Calculated properties

the (11-20) rhombohedral ScZrP2 surface (R-3m, no. 166) (slab thickness = 7.4 Å) was studied in HSE06, where its calculated band gap equals 0.00 eV.
the (100) tetragonal Ca6ZnGa surface (I4/mmm, no. 139) (slab thickness = 5.2 Å) was studied in LDA, where its calculated band gap equals 0.00 eV.
Within r2SCAN-L, TaAg2Pt2 (Cm) is found to have a calculated band gap of 0.00 eV.
the (100) monoclinic Mg3Hf2TiN6 surface (C2/m, no. 12) (slab thickness = 6.6 Å) was studied in HSEsol, where its calculated band gap equals 1.82 eV.
the (010) orthorhombic TiRu6Si5 surface (Cmmm, no. 65) (slab thickness = 18.7 Å) was studied in HSE06, where its calculated band gap equals 0.00 eV.
The (10-10) surface of Y3NiSn5 (P-62m) (13.3 Å film) was studied in PBEsol, where its calculated band gap equals 0.00 eV.
Within r2SCAN+D3(BJ), SiSbTe3 (R-3) is found to have a calculated band gap of 0.74 eV. Measurements on it find a band gap of 0.6 eV (powder, optical absorption edge).
Within HSE06, the (100) surface of YPdBC (P4/nmm) (5.6 Å film) is found to have a calculated band gap of 0.00 eV.
The (010) surface of TiPtSi2 (Pmn21) (16.7 Å film) was studied in r²SCAN, where its calculated band gap equals 0.00 eV.
Within LDA, the (010) monoclinic Sr2N2Cl surface (C2/c, no. 15) (slab thickness = 8.1 Å) is found to have a calculated band gap of 0.26 eV.
Within r2SCAN+rVV10, the (101) Z-phase NbCrN surface (slab thickness = 11.1 Å) is found to have a calculated band gap of 0.00 eV.
Within HSE06, the (100) surface of Sc5AsSe4 (Immm) (3.8 Å film) is found to have a calculated band gap of 0.00 eV.
the (101) tetragonal WCo5Al4 surface (P4/mmm, no. 123) (slab thickness = 10.9 Å) was studied in HSE06, where its calculated band gap equals 0.00 eV.
the (100) tetragonal WPt4Cu3 surface (I4/mmm, no. 139) (slab thickness = 7.8 Å) was studied in HSE06, where its calculated band gap equals 0.00 eV.
Within GAM, the (101) tetragonal Ta5W4Al surface (P4/mmm, no. 123) (slab thickness = 9.6 Å) is found to have a calculated band gap of 0.00 eV.
The (001) surface of Cu2HfS2Se (C2/m) (19.9 Å film) was studied in r²SCAN, where its calculated band gap equals 0.77 eV.
Within vdW-DF3-opt2, the (10-10) trigonal Hf2NbC3 surface (P-3m1, no. 164) (slab thickness = 8.4 Å) is found to have a calculated band gap of 0.00 eV.
orthorhombic FePd2S2 (Ibam, no. 72) was studied in HSE06, where its calculated band gap equals 0.00 eV.
Within HSE03, the (100) orthorhombic CaCu2GaGe surface (Imm2, no. 44) (slab thickness = 12.0 Å) is found to have a calculated band gap of 0.00 eV.
the (10-10) hexagonal U2Co3Si surface (P6_3/mmc, no. 194) (slab thickness = 4.4 Å) was studied in LDA, where its calculated band gap equals 0.00 eV.
the (11-20) hexagonal Cr2MoVN4 surface (P-6m2, no. 187) (slab thickness = 4.1 Å) was studied in PBEsol+DMFT, where its calculated band gap equals 0.00 eV.
Within HSE06, the (100) tetragonal NiAg2Al4 surface (I4mm, no. 107) (slab thickness = 7.1 Å) is found to have a calculated band gap of 0.00 eV.
Within HISS+SOC, rhombohedral Li6UO6 (R-3m, no. 166) is found to have a calculated band gap of 4.74 eV.
Within HSE06, the (10-10) trigonal Ti3TaNb2Ru6 surface (P-3m1, no. 164) (slab thickness = 3.8 Å) is found to have a calculated band gap of 0.00 eV.